Mg8Hg3BeSe12 in P1, (011) surface; r2SCAN; surface formation energy: 0.53 J/m²
tetragonal Pt₃LaAs in P4/nmm; r2SCAN+rVV10; bulk modulus: 161 GPa
D019 GaFe₃; PBEsol; atomic volume: 11.5 Å3/atom [lab value: GaFe3 (Pm-3m): volume = 12.45 Å³/atom (diffraction)]
monoclinic SnHgCu₂SeS₃ in Cm; r2SCAN; atomic volume: 22.1 Å3/atom
orthorhombic CoCu₂DyBa₂O₇ in Pmmm; r2SCAN; density: 7.04 g/cm3; energy relative to competing phases: 32 meV atom⁻¹; DOS at the Fermi level: 0.17 per eV per atom
monoclinic V₄CaO₆ in P2₁/m; r2SCAN+U; maximum atomic magnetic moment μ_max: 1.77 μ_B; volume magnetization μ0M: 0.00 T; ferromagnetic stabilization energy relative to the lowest competing magnetic order: -138 meV per magnetic atom
hexagonal ordered AlTe₀.₅Se₀.₅ in P-6m2; r2SCAN+rVV10; density: 3.86 g/cm3; energy relative to competing phases: 49 meV atom⁻¹; cohesive energy (E_coh): 3.77 eV atom⁻¹
monoclinic Cu₂GeS₃; r2SCAN+rVV10; heat of formation: -0.42 eV atom⁻¹ [lab value: formation enthalpy = -213.7 kJ/mol (298 K, EMF with Cu4RbCl3I2 solid electrolyte)]
tetragonal CdBeGe₂P₄ (100) in I-4; r2SCAN+rVV10; EA (semi-local DFT): 4.07 eV; ionization potential (semilocal DFT): 5.32 eV
monoclinic Ti₂Sc₂N₃ (101) in C2/m; r2SCAN; surface formation energy: 1.81 J/m²
orthorhombic BiHgAs in Aem2; r2SCAN+rVV10; density: 10.00 g/cm3; energy relative to competing phases: 35 meV atom⁻¹; cohesive energy (E_coh): 2.11 eV atom⁻¹; DOS at the Fermi level: 0.11 per eV per atom
rhombohedral Ga₂Sm₂Se in R-3m; r2SCAN; atomic volume: 23.5 Å3/atom
trigonal Ta₁₆RhBa₇O₄₈ in P-31m; PBEsol (remark: the magnetic order is undecided); magnetic moment per atom: 0.04 μB per atom
orthorhombic ZrHf₂As (113) in Cmcm; r2SCAN; surface formation energy: 1.96 J/m²
orthorhombic CaNaAsO₄ (010) in Cmcm, on: cation; r2SCAN; adsorption energy E_ads of H₂O on a surface metal or metalloid cation: -1.23 eV; adsorption energy E_ads of NH₃ on a surface metal or metalloid cation: -1.04 eV; adsorption energy difference (H₂O minus NH₃) at a metal or metalloid cation site: -0.20 eV
CdIn4Sb4Se in R3m, (11-23) surface; r2SCAN; surface formation energy: 0.51 J/m²
tetragonal BiBaKO₄ in I4mm; r2SCAN+rVV10; modulus of rigidity: 43 GPa; Young's modulus: 111 GPa
Sr2HgIn3 in P3m1; r2SCAN; magnetic moment per atom: 0.00 μB per atom
monoclinic HgGeS in P2₁/m; r2SCAN+rVV10; density: 6.97 g/cm3; energy relative to competing phases: 78 meV atom⁻¹; cohesive energy (E_coh): 2.73 eV atom⁻¹
Al9Sb8N in P1; r2SCAN; heat of formation: -0.27 eV atom⁻¹
monoclinic BiSb₂₄As₇S₄₈ in Cm; HSE06; calculated energy gap including spin-orbit interaction: 1.66 eV
monoclinic AlInO₃ in C2/m; HSE06 (remark: without LO-TO splitting); top zone-centre optical mode: 801 1/cm
SrMg3SnN4 in Cm; HSE06; magnetic moment per atom: 0.00 μB per atom
orthorhombic Rh₄NiGe₂ in Pnma; r2SCAN; calculated Eg: 0.00 eV
triclinic CaSi₂O₅; r2SCAN+rVV10, with faces that a learned potential relaxed and DFT didn't; 5 nm particle formation energy from slabs optimized with a machine learning potential rather than DFT: -3.083 eV atom⁻¹
tetragonal InCo₂Zr₂ (100) in P4/mbm; r2SCAN; surface formation energy: 1.94 J/m²
Co3Ni in P63/mmc, (0001) surface; r2SCAN; energy of hydrogen adsorption with the regularized-restored SCAN (r²SCAN) functional: -0.602 eV; CO adsorption energy (r2SCAN): -1.73 eV; r²SCAN adsorption energy difference ΔE_H − ΔE_CO: 1.13 eV
triclinic PbBa₈Ge₇O₂₄ in P1; HSE06; calculated Eg: 4.16 eV
tetragonal SnZrO₄ in I4₁/a; r2SCAN+rVV10; density: 6.67 g/cm3; energy relative to competing phases: 75 meV atom⁻¹; cohesive energy (E_coh): 6.28 eV atom⁻¹
orthorhombic Cu₂PSe₃ in Imm2; r2SCAN; heat of formation: -0.15 eV atom⁻¹
rhombohedral BiCu₄P₁₀ (11-20) in R3m; r2SCAN; work function: 5.46 eV
orthorhombic InCdSbTe in Pmm2; r2SCAN+rVV10; heat of formation: -0.30 eV atom⁻¹